{"compound": "RbSnInBr6", "space_group": "P312, No. 149", "method": "DFT (PBEsol)", "electron effective mass [mₑ]": 0.86}
{"compound": "Sc2InN3", "space_group": "Immm, No. 71", "method": "r2SCAN meta-GGA", "remark": "without LO-TO splitting", "highest phonon wavenumber at q = 0 (without LO–TO splitting) [cm-1]": 559}
{"compound": "magnesium sulfate (MgSO4)", "space_group": "I-4, No. 82", "method": "HSE06 hybrid DFT", "computed Eg [eV]": 7.43}
{"compound": "Mn3SnGe2", "space_group": "P6/mmm", "method": "PBEsol+DMFT", "max. long-lived d moment (PM state) [μ_B]": 2.015, "largest instantaneous d-shell magnetic moment [μ_B]": 2.657}
{"compound": "CoAl4", "space_group": "R-3m", "method": "EAM (force field)", "C44 [GPa]": 32.42, "Hill-averaged Poisson ratio": 0.307, "longitudinal wave velocity of the polycrystalline aggregate [km s⁻¹]": 5.928, "shear sound speed (polycrystalline) [km s⁻¹]": 3.131, "θD from elastic constants [K]": 418.1}
{"compound": "inverse perovskite Ti3InN", "system": "[001] axis strained uniaxially by +4.5%", "method": "r2SCAN meta-GGA", "cell volume per atom [A^3/atom]": 14.7}
{"compound": "HfPd2O6", "space_group": "P-31m", "method": "DFT (PBEsol)", "remark": "doubtful", "static εr": 21.4}
{"compound": "Ag4HfTe3S", "space_group": "Cm, No. 8", "method": "HSE06 hybrid DFT", "cell volume per atom [A^3/atom]": 29.1}
{"compound": "Mo3Ir2Cu3", "space_group": "Amm2, No. 38", "method": "DFT (PBEsol)", "ΔHf [eV/atom]": 0.14}
{"compound": "Ti2WPt", "space_group": "Fm-3m, No. 225", "method": "MS-B86bl", "remark": "doubtful", "electronic DOS in a window of about ±0.2 eV centered on the Fermi energy [states/eV per atom]": 0.245}
{"compound": "CaAuAl", "space_group": "P-62m", "method": "DFT (PBEsol)", "remark": "without LO-TO splitting", "highest phonon wavenumber at q = 0 (without LO–TO splitting) [cm-1]": 287}
{"compound": "Cd4SeTe3", "space_group": "Pm, No. 6", "system": "biaxially strained by -1% in the (001) plane", "method": "HSE06 hybrid DFT", "cell length a [Å]": 7.395, "lattice parameter b [Å]": 4.519, "c lattice constant [Å]": 7.984, "mass density [g cm⁻³]": 5.672, "average nearest-neighbor distance ⟨dNN⟩ [Å]": 2.744, "shortest Te–neighbor distance in the first coordination shell [Å]": 2.805}
{"compound": "CaPbSO6", "space_group": "P312, No. 149", "method": "DFT (PBEsol)", "frequency of the lowest Γ-point optical mode (negative values denote imaginary frequencies) [cm-1]": 61.24, "mean high-frequency relative permittivity": 4.381, "long-wavelength refractive index n∞ averaged over polarisation directions": 2.093}
{"compound": "Ta2VC3", "space_group": "P4/nmm", "method": "DFT (PBEsol)", "cell volume per atom [A^3/atom]": 10.3}
{"compound": "Ni2Ga2Si", "space_group": "P-3m1, No. 164", "method": "PBEsol+DMFT", "computed Eg [eV]": 0.00}
{"compound": "wurtzite-derived Mg2PN3", "system": "[001] axis strained uniaxially by -0.5%", "method": "r2SCAN+D3(BJ)", "remark": "without LO-TO splitting", "highest phonon wavenumber at q = 0 (without LO–TO splitting) [cm-1]": 1014}
{"compound": "CoRh2In", "space_group": "Fm-3m", "method": "r2SCAN meta-GGA", "remark": "without LO-TO splitting", "highest phonon wavenumber at q = 0 (without LO–TO splitting) [cm-1]": 212}
{"compound": "Ca2SSe", "space_group": "R-3m, No. 166", "method": "r2SCANh", "computed Eg [eV]": 3.18}
{"compound": "Al5C3N", "space_group": "P63mc", "system": "-3% biaxial strain in the (10-10) plane", "measured": "unstrained Al5C3N (alloy, P63/mmc): band gap = 2.2 eV", "method": "HSE06 hybrid DFT", "computed Eg [eV]": 1.16}
{"compound": "La2PTe", "space_group": "P4/mmm, No. 123", "method": "r2SCAN meta-GGA", "cell volume per atom [A^3/atom]": 31.1}
{"compound": "ZrTiPdPtSi2", "space_group": "I2_12_12_1, No. 24", "method": "DFT (PBEsol)", "cell volume per atom [A^3/atom]": 17.5}
{"compound": "MgK2ZnH5F", "space_group": "I4mm", "method": "RPA@r2SCAN", "ΔHf [eV/atom]": -0.72}
{"compound": "Hf4FeNi", "space_group": "P4/mmm", "method": "DFT (PBEsol)", "remark": "without LO-TO splitting", "highest phonon wavenumber at q = 0 (without LO–TO splitting) [cm-1]": 176}
{"compound": "hafnium indium carbide (Hf2InC)", "space_group": "R3m, No. 160", "method": "DFT (PBEsol)", "electronic DOS in a window of about ±0.2 eV centered on the Fermi energy [states/eV per atom]": 0.245, "average Fermi velocity [10⁵ m/s]": 6.206}
{"compound": "GeSiC2", "space_group": "P-6m2, No. 187", "system": "external pressure of 6 GPa", "method": "HSE06+D3(BJ)", "computed Eg [eV]": 1.78}
{"compound": "Pb3Si11", "space_group": "I-4m2, No. 119", "method": "PET-OMat-S (machine-learned potential)", "cell volume per atom [A^3/atom]": 24.3}
{"compound": "Y2LuAlO", "space_group": "P4/mmm, No. 123", "system": "external pressure of 10 GPa", "method": "DFT (PBEsol)", "remark": "without LO-TO splitting", "highest phonon wavenumber at q = 0 (without LO–TO splitting) [cm-1]": 518}
{"compound": "Ta3In", "space_group": "P4/mmm, No. 123", "method": "HISS", "electronic DOS in a window of about ±0.2 eV centered on the Fermi energy [states/eV per atom]": 0.432, "average Fermi velocity [10⁵ m/s]": 4.539}
{"compound": "ThTeF2", "space_group": "Pmmn, No. 59", "system": "[001] axis strained uniaxially by -0.8%", "method": "Hartree-Fock", "frequency of the lowest Γ-point optical mode (negative values denote imaginary frequencies) [cm-1]": 63.44}
{"compound": "LiCuSi4P6", "space_group": "Cm, No. 8", "method": "HSE06 hybrid DFT", "hole effective mass (harmonic mean over directions) [mₑ]": 0.549, "enthalpy of mixing ΔH_mix from the Imm2 end members CuSi2P3 and LiSi2P3 [meV/atom]": 3.482}
{"compound": "zinc-blende beryllium oxide", "system": "biaxially strained by +3% in the (001) plane", "measured": "unstrained BeO (P63mc): thermal conductivity = 250 W/(m K) (substrate), thermal conductivity = 2.1 W/(cm K) (ceramic, 98% BeO); unstrained BeO (bromellite, P63mc): thermal conductivity = 370 W/(m K) (in the basal plane)", "method": "r2SCAN meta-GGA", "frequency of the lowest Γ-point optical mode (negative values denote imaginary frequencies) [cm-1]": 661.0, "direction-averaged lattice contribution to the thermal conductivity at 300 K [W/m·K]": 326.6, "lattice contribution to the thermal conductivity normal to the c axis at 300 K [W/m·K]": 328.6, "κL along the c axis at 300 K [W/m·K]": 322.6, "average κL at 300 K (isotopically pure) [W/m·K]": 334.4}
{"compound": "K3TlIn2I6", "space_group": "Cm, No. 8", "method": "DFT (PBEsol)", "hole effective mass (harmonic mean over directions) [mₑ]": 1.229, "polycrystalline shear modulus in the Voigt-Reuss-Hill approximation [GPa]": 5.59, "Young's modulus E in the Hill approximation [GPa]": 14.87, "highest Γ-point phonon frequency of the simulation cell [cm-1]": 111.9, "enthalpy of mixing ΔH_mix from the R3m end members KTlI2 and KInI2 [meV/atom]": -0.009, "Hill-averaged Poisson ratio": 0.330}